Computed values

| compound | space group | system | measured | method | remark | result |
|---|---|---|---|---|---|---|
| rhombohedral TiAs₂S₆ | #146 | - | - | rVV10 | - | volume 24 Å³ per atom |
| InAl2Se3 | C2/m | on the lattice of InAl2Te3 | - | rVV10 | - | lowest optical phonon at the zone centre (negative if imaginary) 42.12 cm⁻¹ |
| monoclinic Cu₄AlGaS₆ | #8 | - | - | r2SCAN | - | lowest optical phonon at the zone centre (negative if imaginary) 72.28 cm⁻¹ |
| tetragonal Y₅AsSb₄ | #139 | - | - | PBEsol | - | density of states within about 0.2 eV of the Fermi level 0.145 states/eV per atom; shear modulus (Hill average) 38.80 GPa; Young's modulus (Hill average) 97.75 GPa; elastic constant C11 117.1 GPa; elastic constant C12 66.94 GPa; elastic constant C13 18.29 GPa |
| monoclinic Hf₂ZrSnSe₈ | #12 | - | - | BEEF-vdW | - | density of states within about 0.4 eV of the Fermi level 0.206 states/eV per atom |
| rhombohedral Hg₂Zn₃S₃Se₂ | #160 | - | - | PBEsol | - | shear modulus (Hill average) 22.53 GPa; Young's modulus (Hill average) 60.41 GPa; elastic constant C11 89.71 GPa; elastic constant C12 47.99 GPa; elastic constant C13 43.87 GPa; elastic constant C33 122.7 GPa |
| cubic Mg₃ZnS₄ | #215 | - | - | DD-RSH-CAM | - | computed smallest direct gap 5.009 eV |
| rhombohedral Cd₂HgCu₂S₅ | #160 | - | - | r2SCAN | without LO-TO splitting | top optical phonon 310 cm⁻¹ |
| Ba3ZnN2O | P4/mmm | - | - | LDA | - | computed band gap 0.2 eV |
| MnS2 | Pa-3 | - | - | PBEsol | - | lowest optical phonon at the zone centre (negative if imaginary) 154.2 cm⁻¹ |
| cubic HfTiMoNi | #216 | - | - | r2SCAN | - | resistivity at 300 K 13 μΩ cm |
| orthorhombic Ta₂PtPd | #65 | (001) biaxial strain, ε∥ = +1.5%, ε⊥ = 0 | - | optB88-vdW | doubtful | energy relative to the unstrained cell 12.10 meV/atom |
| orthorhombic Fe₃PdB₂ | #42 | - | - | BEEF-vdW | - | net moment 1.1 μB per atom |
| LiSeAsS | Pm | - | - | PET-OMAD-S (machine-learned potential) | - | bulk modulus 34 GPa |
| tetragonal MoSbBi | #139 | under 4 GPa pressure | - | r²SCAN-L | doubtful | density of states within about 0.2 eV of the Fermi level 0.568 states/eV per atom |
| GeMoTe3 | R-3 | - | - | N12-SX | - | net moment 0.6 μB per atom |
| tetragonal Ti₅TaAu₂ | #115 | - | - | PBEsol | without LO-TO splitting | top optical phonon 333 cm⁻¹ |
| tetragonal InAl₂PAs₂ | #119 | uniaxial strain ∥ [110]: -1% | - | M05 | - | computed band gap 2.9 eV |
| hexagonal Ti₄AuInN₂ | #187 | - | - | PET-OMat-S (machine-learned potential) | - | shear modulus (Hill average) 79.98 GPa; Young's modulus (Hill average) 202.8 GPa; elastic constant C11 248.6 GPa; elastic constant C12 77.84 GPa; elastic constant C13 99.93 GPa; elastic constant C33 260.3 GPa |
| hexagonal Sc₆RhP₂ | #189 | - | - | optB88-vdW | - | energy of formation -1.0 eV per atom |
| orthorhombic La₂Ag₄Zn₃In | #38 | - | - | r2SCAN | doubtful: the cell and its end members may not have kept one structure | energy of mixing from LaAg2Zn2 and LaAg2In2 in the I4/mmm structure 6.448 meV/atom |
| rhombohedral Y₅C | #166 | - | - | HISS | - | density of states within about 0.2 eV of the Fermi level 0.924 states/eV per atom |
| trigonal Fe₂Co₃Si | #164 | - | - | vdW-DF-cx | - | density of states within about 0.2 eV of the Fermi level 1.015 states/eV per atom; spin polarisation near the Fermi level -64.35 %; largest spin moment on one atom 2.714 μB |
| orthorhombic aluminum niobate (AlNbO₄) | #65 | uniaxial strain ∥ [100]: +1.5% | - | r2SCAN | - | computed smallest direct gap 1.793 eV |
| gupeiite (triiron silicide) | - | uniaxial strain ∥ [110]: -1.2% | unstrained Fe3Si (Fm-3m): volume 11.24 Å³/atom (diffraction) | MACE-MPA-0 (machine-learned potential) | - | volume 11 Å³ per atom |
| rhombohedral BaSr₂Ca₃As₆ | #155 | - | - | SCAN | - | energy of mixing from BaCaAs2 and SrCaAs2 in the P-6m2 structure 6.912 meV/atom |
| tetragonal ZnHfN₂ | #122 | (001) plane strained biaxially by +0.8% | - | QSGW | - | computed band gap 3.9 eV |
| orthorhombic VMo | #65 | lattice parameters set to VAl values | - | N12-SX | - | computed band gap 0.0 eV |
| monoclinic Sc₂Hf₂O₇ | #12 | - | - | r2SCAN | - | energy of formation -3.7 eV per atom |
| orthorhombic In₃GaSb₄ | #25 | - | - | PET-MAD-S 1.6 (machine-learned potential) | - | bulk modulus 44 GPa |
| CoCN2 | P63/mmc | -3% biaxial strain in the (0001) plane | - | LDA | - | volume 8 Å³ per atom |
| triclinic TlTeH | #2 | (100) plane strained biaxially by +1.6% | - | rVV10 | doubtful | lowest optical phonon at the zone centre (negative if imaginary) 20.71 cm⁻¹ |